Task: estimate the PBEsol+DMFT result for Sc2Ni3MnGe4 in P-4m2 (on the lattice of Y2Ni3MnGe4).
Answer: computed energy band gap 0.0 eV

Q: What does rMS-RPBEl give for NaTbTe2 in R-3m?
A: The V/N is 33 Å³/atom.

Task: estimate the optPBE-vdW result for MgSc2SiO6 in P-6m2.
Answer: directionally averaged hole effective mass (harmonic mean) 1.941 m₀

Task: estimate the PBEsol result for Ba2Cu2NiO2Se2 in I4/mmm (remark: doubtful).
Answer: spin polarization near EF -34.95 % and largest local spin magnetic moment μ_spin 0.469 μB

Task: estimate the EAM (force field) result for PtCu3Al6 in P3m1.
Answer: C11 100.8 GPa, C12 101.1 GPa, C13 62.32 GPa, C33 124.1 GPa and C44 14.91 GPa

Task: estimate the SCAN result for CaAgAs in P-6m2.
Answer: V/N 23 Å³/atom
Measurements on CaAgAs (P-62m) find a volume of 21.32 Å³/atom (diffraction).

Q: What does r2SCAN-L give for VTaGe in I4/mmm?
A: The formation energy from the elements is -0.1 eV per atom.

Q: What does SevenNet-l3i5 (machine-learned potential) give for Ba7Ga3O2 in Cmmm?
A: The compression modulus is 30 GPa.

Task: estimate the PBEsol result for AgTlO2 in R-3m (biaxial ε∥ = +3.6%, (11-20) plane).
Answer: DOS near EF (about ±0.2 eV) 0.225 states/eV per atom, mean carrier speed at the Fermi energy 2.494 10⁵ m/s, elastic strain energy 22.30 meV/atom and mean in-plane normal stress in the tension-positive convention 6.261 GPa

Task: estimate the PBEsol result for Sr2HfMoO6 in Fm-3m.
Answer: V/N 13 Å³/atom

Task: estimate the revPBE0 result for stannite-type Cu2ZnGeS4.
Answer: computed minimum vertical band gap 2.397 eV and median optical transition energy E_med 7.272 eV
Experimentally, it has a band gap of 2.25 eV (stannite, 300 K, direct).

Q: What does G0W0+BSE give for α-N in Pa-3 (starting from the Pa-3 structure)?
A: The binding energy of the lowest Q = 0 exciton is 6.431 eV, the lowest bright exciton energy is 12.25 eV and the real part of the complex refractive index at 589 nm with excitonic effects is 1.294.
In experiments on N2 (Pa-3), the refractive index is 1.22 (film, at 632.8 nm, 20 K).

Q: What does LDA give for RbNaRuF6 in P312?
A: The V/N is 17 Å³/atom.

Task: estimate the Stillinger-Weber (force field) result for Hg3Zn2Se5 in Cm (+2% axial strain in the [100] direction).
Answer: V/N 26 Å³/atom

Task: estimate the r²SCAN result for FeIr3 in Pm-3m (+0.8% axial strain in the [001] direction).
Answer: DOS near EF (about ±0.4 eV) 0.938 states/eV per atom, largest local spin magnetic moment μ_spin 3.194 μB, elastic strain energy 0.745 meV/atom and uniaxial stress (+ tensile, − compressive) 2.213 GPa

Task: estimate the MS-PBEl result for NiInSn in F-43m.
Answer: V/N 20 Å³/atom

Q: What does r²SCAN give for Pb2SnZnTe4 in P4/mmm (at 6 GPa)?
A: The V/N is 28 Å³/atom.

Q: What does PBEsol give for LiSrHfNbO6 in F-43m?
A: The average electron effective mass is 0.49 m₀.

Task: estimate the MACE-MPA-0 (machine-learned potential) result for ZrInAl2 in P4/mmm.
Answer: formation energy from the elements -0.3 eV per atom

Task: estimate the r²SCAN result for NiAs-type VS in P63/mmc.
Answer: cell parameter a 3.176 angstrom, cell parameter along the c axis 6.069 angstrom, mass per unit volume 5.200 g/cm3, ⟨dNN⟩ 2.380 angstrom, minimum distance from S to its nearest neighbors 2.380 angstrom and maximum distance from S to its first-shell neighbors 2.380 angstrom
Experimentally, it has a = 3.35 Å (hP4) and a density of 4.89 g/cm³ (hexagonal, theoretical density).

Task: estimate the GFN1-xTB (tight binding) result for Nb5Se4 in I4/m (+1.5% uniaxial strain along [100], other dimensions held).
Answer: DOS near EF (about ±0.2 eV) 1.549 states/eV per atom

Q: What does r2SCAN+D3(BJ) give for C8H7BrO2 in P-1?
A: The V/N is 10 Å³/atom.
Measurements on it find a volume of 10.70 Å³/atom (173 K, diffraction).

Task: estimate the BEEF-vdW result for WMo3S4Te4 in P-6m2 (under +2.25% shear between [11-20] and [1-100]).
Answer: elastic strain energy 1.163 meV/atom and shear stress component 1.013 GPa

Q: What does PBEsol give for rock-salt YTe (remark: without LO-TO splitting)?
A: The top zone-centre optical mode is 177 cm-1.

Q: What does optB88-vdW give for Sn3CdS4 in Pm-3m (biaxial ε∥ = -2.4%, (001) plane)?
A: The DOS near EF (about ±0.2 eV) is 0.146 states/eV per atom.

Task: estimate the TM result for PtCoSn in C2/m.
Answer: net spin moment 0.4 μB per atom

Task: estimate the r²SCAN result for ZrIrAl in P-62m.
Answer: DOS near EF (about ±0.2 eV) 0.542 states/eV per atom

Task: estimate the TM result for AuVF6 in R-3.
Answer: formation energy from the elements -2.1 eV per atom

Q: What does HSE06+D3(BJ) give for GeAsSe in Pnna (biaxial ε∥ = +0.75%, (001) plane)?
A: The computed energy band gap is 2.3 eV.

Task: estimate the r2SCAN+SOC result for MoFeGaC in P-3m1.
Answer: net spin moment 0.3 μB per atom

Task: estimate the r²SCAN result for Sn3SeTe2 in C2/c (biaxial ε∥ = -2.4%, (001) plane).
Answer: elastic strain energy 7.246 meV/atom and mean in-plane normal stress in the tension-positive convention -1.603 GPa

Task: estimate the r²SCAN result for Re3TiS4Te4 in R3m.
Answer: computed energy band gap 0.0 eV